First-principles data

Task: estimate the r2SCAN result for tetragonal dicalcium magnesium disilicate (Ca2MgSi2O7) (P-42_1m).
Answer: elastic constant (C11) 158 GPa, elastic constant (C12) 89.2 GPa, elastic constant (C13) 54.5 GPa, elastic constant (C33) 164 GPa, elastic constant (C44) 28.5 GPa and elastic constant (C66) 63.5 GPa
When it is measured, the C11 is 175 GPa (295 K, piezoelectric resonance), the C13 is 66 GPa (295 K, piezoelectric resonance), the C33 is 151 GPa (295 K, piezoelectric resonance), the C44 is 30 GPa (295 K, piezoelectric resonance) and the C66 is 54 GPa (295 K, piezoelectric resonance).

Q: What does r2SCAN give for orthorhombic Sr2YGaS5 (Cmc2_1)?
A: The elastic constant (C11) is 119 GPa, the elastic constant (C12) is 28.4 GPa, the elastic constant (C13) is 29.5 GPa, the elastic constant (C22) is 64.3 GPa, the elastic constant (C23) is 40.0 GPa and the elastic constant (C33) is 68.2 GPa.

Q: What does r2SCAN give for monoclinic Ag3SnF7 (Cm)?
A: The elastic constant (C11) is 84.3 GPa, the elastic constant (C12) is 59.0 GPa, the elastic constant (C13) is 53.7 GPa, the elastic constant (C22) is 67.4 GPa, the elastic constant (C23) is 63.0 GPa and the elastic constant (C33) is 80.9 GPa.

Q: What does r2SCAN give for cubic Sr3GeO5 (P-43m)?
A: The elastic constant (C11) is 118 GPa, the elastic constant (C12) is 76.7 GPa and the elastic constant (C44) is 48.4 GPa.

Q: What does r2SCAN give for tetragonal Cu2InGaS4 (I-42m)?
A: The elastic constant (C11) is 108 GPa, the elastic constant (C12) is 70.7 GPa, the elastic constant (C13) is 65.9 GPa, the elastic constant (C33) is 104 GPa, the elastic constant (C44) is 44.1 GPa and the elastic constant (C66) is 48.4 GPa.

Task: estimate the r2SCAN+rVV10 and r2SCAN result for hexagonal W3MoTe2Se6 (P-6m2).
Answer: elastic constant (C11) 184 GPa, elastic constant (C12) 39.6 GPa, elastic constant (C13) 11.1 GPa, elastic constant (C33) 47.5 GPa and elastic constant (C44) 16.5 GPa

Q: What does r2SCAN+U and HSE06 give for monoclinic VS3O9 (Cc)?
A: The elastic constant (C44) is 15.0 GPa, the elastic constant (C55) is 22.2 GPa, the elastic constant (C66) is 18.0 GPa, the elastic constant (C15) is 2.7 GPa, the elastic constant (C25) is 0.3 GPa and the elastic constant (C35) is -2.4 GPa.

Q: What does r2SCAN+U and HSE06 give for monoclinic MgMn4O8 (Pc)?
A: The elastic constant (C11) is 219 GPa, the elastic constant (C12) is 73.6 GPa, the elastic constant (C13) is 111 GPa, the elastic constant (C22) is 220 GPa, the elastic constant (C23) is 110 GPa and the elastic constant (C33) is 183 GPa.

Q: What does r2SCAN give for cubic Y3Sb5O12 (I-43m)?
A: The elastic constant (C11) is 147 GPa, the elastic constant (C12) is 34.3 GPa and the elastic constant (C44) is 41.9 GPa.

Task: estimate the r2SCAN result for MgS (R3m).
Answer: elastic constant (C11) 91.2 GPa, elastic constant (C12) 49.8 GPa, elastic constant (C13) 39.9 GPa, elastic constant (C33) 98.4 GPa, elastic constant (C44) 18.7 GPa and elastic constant (C14) -3.4 GPa

Q: What does r2SCAN give for orthorhombic RhAsS (Pca2_1)?
A: The elastic constant (C11) is 337 GPa, the elastic constant (C12) is 63.7 GPa, the elastic constant (C13) is 65.7 GPa, the elastic constant (C22) is 339 GPa, the elastic constant (C23) is 62.9 GPa and the elastic constant (C33) is 340 GPa.

Task: estimate the r2SCAN result for ZnBeSi2N4 (I-4).
Answer: elastic constant (C11) 351 GPa, elastic constant (C12) 145 GPa, elastic constant (C13) 168 GPa, elastic constant (C33) 365 GPa, elastic constant (C44) 210 GPa and elastic constant (C66) 190 GPa

Q: What does r2SCAN+U and HSE06 give for orthorhombic potassium chromate(V) (K3CrO4) (Fmm2)?
A: The elastic constant (C44) is 12.8 GPa, the elastic constant (C55) is 14.2 GPa and the elastic constant (C66) is 33.5 GPa.

Task: estimate the r2SCAN result for Zn3GaRhO6 (R3m).
Answer: elastic constant (C11) 278 GPa, elastic constant (C12) 161 GPa, elastic constant (C13) 125 GPa, elastic constant (C33) 282 GPa, elastic constant (C44) 43.3 GPa and elastic constant (C14) -2.5 GPa

Task: estimate the r2SCAN result for orthorhombic PbReO4Cl (Pmn2_1).
Answer: elastic constant (C44) 19.2 GPa, elastic constant (C55) 14.3 GPa and elastic constant (C66) 9.5 GPa

Q: What does r2SCAN give for orthorhombic cesium azidotetrazolate (CsCN7) (P2_12_12_1)?
A: The elastic constant (C11) is 17.5 GPa, the elastic constant (C12) is 9.8 GPa, the elastic constant (C13) is 8.2 GPa, the elastic constant (C22) is 34.6 GPa, the elastic constant (C23) is 6.7 GPa and the elastic constant (C33) is 12.6 GPa.

Task: estimate the r2SCAN result for BaTaAsO6 (P312).
Answer: elastic constant (C11) 234 GPa, elastic constant (C12) 118 GPa, elastic constant (C13) 55.4 GPa, elastic constant (C33) 119 GPa, elastic constant (C44) 35.9 GPa and elastic constant (C15) 18.7 GPa

Q: What does r2SCAN+U and HSE06 give for monoclinic Ca3Mo2O7 (Cc)?
A: The elastic constant (C46) is -3.5 GPa.

Task: estimate the r2SCAN result for orthorhombic Li3AlGeO5 (Pna2_1).
Answer: elastic constant (C11) 162 GPa, elastic constant (C12) 58.1 GPa, elastic constant (C13) 49.9 GPa, elastic constant (C22) 137 GPa, elastic constant (C23) 49.6 GPa and elastic constant (C33) 157 GPa

Task: estimate the r2SCAN result for tetragonal Hf2FePtSb2 (I-42d).
Answer: elastic constant (C11) 255 GPa, elastic constant (C12) 106 GPa, elastic constant (C13) 98.7 GPa, elastic constant (C33) 261 GPa, elastic constant (C44) 75.7 GPa and elastic constant (C66) 72.8 GPa

Task: estimate the r2SCAN+rVV10 and r2SCAN result for orthorhombic BaZnGeSe4 (Ama2).
Answer: elastic constant (C11) 49.9 GPa, elastic constant (C12) 19.7 GPa, elastic constant (C13) 17.5 GPa, elastic constant (C22) 50.9 GPa, elastic constant (C23) 19.1 GPa and elastic constant (C33) 75.9 GPa

Q: What does r2SCAN and HSE06 give for α-Eu2GeS4?
A: The elastic constant (C44) is 21.1 GPa, the elastic constant (C55) is 27.4 GPa, the elastic constant (C66) is 18.5 GPa, the elastic constant (C15) is -11.1 GPa, the elastic constant (C25) is 0.2 GPa and the elastic constant (C35) is 3.1 GPa.

Q: What does r2SCAN give for monoclinic Ca2WO5 (C2)?
A: The elastic constant (C44) is 14.6 GPa, the elastic constant (C55) is 52.5 GPa, the elastic constant (C66) is 39.4 GPa, the elastic constant (C15) is -20.6 GPa, the elastic constant (C25) is 9.6 GPa and the elastic constant (C35) is -14.2 GPa.

Q: What does r2SCAN give for hexagonal Y2AgAuO4 (P-6m2)?
A: The elastic constant (C11) is 179 GPa, the elastic constant (C12) is 64.9 GPa, the elastic constant (C13) is 87.9 GPa, the elastic constant (C33) is 276 GPa and the elastic constant (C44) is 8.5 GPa.